## hafnium indium carbide MAX phase
PBE+D3 results
average volume per atom: 17.4 A^3/atom

## zircon-type LuVO4 [I41/amd]
MS2 results
lattice constant a: 7.029 Å
cell parameter along the c axis: 6.195 Å
observed: a = 7.027, c = 6.231 Å (295 K, powder XRD)

## ytterbium silver germanide YbAgGe [P-62m]
GGA-PBE results
formation energy: -0.50 eV per atom

## rock-salt gadolinium nitride
LAK results
formation energy: -1.62 eV per atom
observed: formation enthalpy = -1.72 eV/atom (rock salt)

## LiN3 [C2/m]
HSE results
modulus of elasticity in shear (isotropic): 12.1 GPa
Young's modulus of a randomly oriented polycrystal: 32.6 GPa
isotropic transverse contraction ratio: 0.343
elastic stiffness coefficient c11: 61.5 GPa
elastic stiffness coefficient c12: 20.7 GPa
elastic stiffness coefficient c13: 11.1 GPa

## otavite (cadmium carbonate) [R-3c]
GGA-PBEsol results
formation energy: -1.41 eV per atom
observed: formation enthalpy = -747 kJ/mol, or -1.55 eV/atom (G0_1, 298 K)

## pyrite-type RhSe2 [Pa-3]
r²SCAN results
formation energy: -0.46 eV per atom

## β-barium orthotitanate
BEEF-vdW results
average volume per atom: 18.4 A^3/atom
observed: volume = 17.65 Å³/atom (diffraction)

## RbTi2(PO4)3 [R-3c]
vdW-DF-cx, Reuss's bound, as under hydrostatic pressure results
bulk modulus: 113 GPa
observed: bulk modulus = 104 GPa (R-3c, single crystal, high-pressure single-crystal XRD)

## calcium zinc phosphide CaZn₂P₂ [P-3m1]
BEEF-vdW results
formation energy: -0.73 eV per atom

## Rb₂In₂(Te₄O₁₀)(TeO₃)₂ [P-1]
vdW-DF2 results
average volume per atom: 18.8 A^3/atom
observed: volume = 17.27 Å³/atom (298 K, diffraction)

## bismuthinite (Bi2S3) [Pnma]
B3LYP results
electronic dielectric constant: 8.19
observed: electronic permittivity = 10.9 (orthorhombic)

## α-CdSO4 [Pmn21], on the r2SCAN structure
AFQMC results
cohesive energy E_coh: 4.05 eV per atom

## CaTi2O4-type magnesium chromite
vdW-DF2 results
average volume per atom: 10.0 A^3/atom
observed: MgCr2O4 (Fd-3m): volume = 10.32 Å³/atom (293 K, diffraction)

## PbCrO4 [P21/c]
HSEsol results
computed smallest direct band-gap energy E_g,dir: 2.95 eV
observed: band gap = 2.3 eV (monazite, monoclinic P21/n, optical absorption)

## rock-salt CaTe [Fm-3m]
r²SCAN results
cohesive energy E_coh: 4.10 eV per atom
observed: cohesive energy = 662 kJ/mol (heats of formation)

## yttrium nickel borocarbide [I4/mmm]
RPBE results
average volume per atom: 11.1 A^3/atom

## orpiment (arsenic trisulfide)
vdW-DF-cx results
formation energy: -0.16 eV per atom
observed: formation enthalpy = -91.61 kJ/mol (298 K, fluorine bomb calorimetry)

## BaNiF4 [Cmc21]
r2SCAN+U results
formation energy: -3.27 eV per atom

## rock-salt lithium chloride [Fm-3m]
GGA-PBE results
modulus of elasticity in shear (isotropic): 20.3 GPa
Young's modulus of a randomly oriented polycrystal: 50.2 GPa
isotropic transverse contraction ratio: 0.237
elastic stiffness coefficient c11: 51.7 GPa
elastic stiffness coefficient c12: 21.9 GPa
elastic stiffness coefficient c13: 21.9 GPa
observed: shear modulus = 19.3 GPa, Young's modulus = 47.97 GPa (NaCl structure, polycrystal, 298 K, Voigt-Reuss-Hill average of single-crystal constants, from single-crystal elastic constants), Poisson's ratio = 0.245 (298 K), C11 = 49.4 GPa (single crystal, 300 K), C12 = 23.1 GPa (single crystal, 300 K)

## RbPSe₆ [Pca2₁]
vdW-DF3-opt2 results
lattice constant a: 11.812 Å
b-axis length: 6.762 Å
cell parameter along the c axis: 11.193 Å
observed: a = 11.776, b = 6.858, c = 11.46 Å (293 K, diffraction, on the paper's own axes)

## TiBr2 [P-3m1]
r2SCAN+D4 results
average volume per atom: 26.6 A^3/atom

## cesium iodate [R3m]
PBE+D3 results
formation energy: -1.01 eV per atom
observed: CsIO3 (phase not stated): formation enthalpy = -525.9 kJ/mol (298 K)

## tetragonal CsAuBr₃ perovskite
rVV10 results
average volume per atom: 34.4 A^3/atom